With PET-OMat-S (machine-learned potential), we obtain for AuCuI2 (R3m) (remark: without LO-TO splitting) a maximum zone-center phonon frequency (no LO-TO splitting) of 138 1/cm.
Calculations on La4N3F3 (P2/m) (-3% biaxial strain in the (001) plane) with r2SCAN yield a calculated energy band gap of 1.11 eV.
Calculations on ordered AuAl0.25Ga0.75O2 (P-3m1) with MACE-MPA-0 (machine-learned potential) yield a volume of 12.3 A^3/atom.
With PBE, we obtain for Ir2CoNi5Si8 (Pm) a length of lattice vector a of 5.260 Å, a cell length b of 3.338 Å, a c-axis lattice parameter of 11.69 Å, a ρ of 7.779 g/cm^3, an average nearest-neighbor distance ⟨dNN⟩ of 2.308 Å and an angle β between the conventional lattice vectors a and c of 90.08 degrees.
With PET-MAD-S 1.6 (machine-learned potential), we obtain for AuNaTe4 (P2/c) (remark: doubtful: it relaxed to a cell whose proportions differ from the given one's by over 8%) a bulk modulus B of 17 GPa.
With PBEsol, we obtain for HfTiN (Cmmm) ((001) in-plane biaxial strain of -1.5%) a length of lattice vector a of 6.847 Å, a cell length b of 7.376 Å, a c-axis lattice parameter of 3.146 Å, a ρ of 10.05 g/cm^3, an average nearest-neighbor distance ⟨dNN⟩ of 2.093 Å and a shortest Hf nearest-neighbour distance of 2.150 Å.
Calculations on PdNi3 (Fm-3m) with PBE yield a density of states within about 0.2 eV of the Fermi energy of 1.512 states/eV per atom, an average vF of 2.525 10⁵ m/s, a spin polarisation near the Fermi level of -56.61 % and a largest local magnetic moment (spin contribution) of 0.647 μ_B.
With PBEsol, we obtain for Sc3GaAl2N6 (Amm2) (-1.2% biaxial strain in the (100) plane) a volume of 11.5 A^3/atom.
Calculations on MnCoPdNi (Pmmm) ((001) in-plane biaxial strain of +1%) with PBEsol yield a longest Co–neighbour distance in the first coordination sphere of 2.578 Å and a perpendicular strain ε⊥ along the (001) normal of -0.972 %.
Calculations on ordered Ge0.5Sn0.5O (P4mm) with vdW-DF-cx yield a heat of formation of -1.28 eV/atom.
With PBEsol, we obtain for KYNiO3 (Imm2) (on the lattice of KYPdO3) an average nearest-neighbor distance ⟨dNN⟩ of 2.087 Å and an average Ni-site bond length (4 nearest neighbors) of 1.963 Å.
With MACE-MPA-0 (machine-learned potential), we obtain for ordered Mg0.2Zn0.8O (I-4) (+2% (001) biaxial strain, out-of-plane dimension fixed) a ΔE vs. the undeformed cell of 7.765 meV atom⁻¹ and an average of the two in-plane principal stresses (tension taken as positive) of 4.785 GPa.
With PBEsol, we obtain for Cu (copper) a length of lattice vector a of 3.576 Å, a ρ of 9.233 g/cm^3 and an average nearest-neighbor distance ⟨dNN⟩ of 2.528 Å. In experiments on it, a = 3.62 Å (fcc) and the density is 8.93 g/cm³ (wire).
Calculations on BiFeO3 (BFO) (R3m) (pressure: 8 GPa) with r2SCAN yield a total magnetic moment per atom of 0.75 μ_B/atom. As measured, BiFeO3 (perovskite) has a saturation moment per atom of 0.01 μB (in a saturating field, 5 K, weak ferromagnetism of canted antiferromagnet, epitaxial film, SQUID magnetometry).
With LDA+U, we obtain for Ni3SO6 (R3) (remark: not the ground state) a largest local magnetic moment (spin contribution) of 1.698 μ_B.
With LDA, we obtain for ordered Ga0.125Sc0.75In0.125N (C2/m) a volume of 10.9 A^3/atom.